Computed values

Q: What does DFT-r2SCAN give for CuPt-ordered In0.5Ga0.5P?
A: The calculated smallest direct gap is 1.081 eV.
Experimentally, it has a band gap of 1.8 eV (spontaneously ordered sample, approximate value).

Task: estimate the DFT (LDA) result for an alpha-tin monosulfide(010) slab (6.0 Å thick film) (remark: doubtful).
Answer: electron affinity 4.46 eV
Measurements on SnS (Pnma) find an electron affinity of 3.65 eV (single crystal, 300 K, XPS and IPES).

Task: estimate the DFT-PBE result for an ordered AlP0.6As0.4(100) slab (space group #44) (5.9 Å thick film).
Answer: surface energy 0.87 J/m2

Task: estimate the r2SCAN+D3(BJ) result for an AgSe(110) slab (space group #216) (19.0 Å thick film).
Answer: work function 6.03 eV

Task: estimate the PBE0@PBE result for a two-dimensional structure of beta-gallium(II) sulfide (space group #194) (thickness 1 layer).
Answer: calculated smallest direct gap 4.400 eV
In experiments on bulk GaS (P63/mmc), the smallest direct gap is 2.92 eV (modulated reflectance at room temperature).

Q: What does DFT-r2SCAN give for HfTi4N5 (space group R-3m)?
A: The lattice constant a is 3.044 Å and the lattice constant c is 37.12 Å.

Q: What does r2SCAN+D3(BJ)-ATM give for ordered W0.5Mo0.5Se2 (space group #59)?
A: The volume is 20.8 Å³/atom.

Task: estimate the SevenNet-0 (machine-learned potential) result for Th4O4Se3S (space group #107).
Answer: energy of formation -2.97 eV/atom

Task: estimate the PBEsol+D3(BJ) result for the (111) surface of MgIn3 (space group Pm-3m) (10.7 Å film).
Answer: work function 3.90 eV

Task: estimate the DFT-PBE result for MnP-type PdSi (space group Pnma).
Answer: density of states within about 0.2 eV of the Fermi level 0.287 states/eV per atom

Q: What does DFT-PBEsol give for a GeSc2SeTe3(100) slab (space group #44) (8.6 Å thick film)?
A: The surface energy is 0.31 J/m2.

Task: estimate the DFT (LDA) result for Mg3Cd5Se2Te6 (space group R3m).
Answer: lattice constant a 4.448 Å and lattice constant c 87.00 Å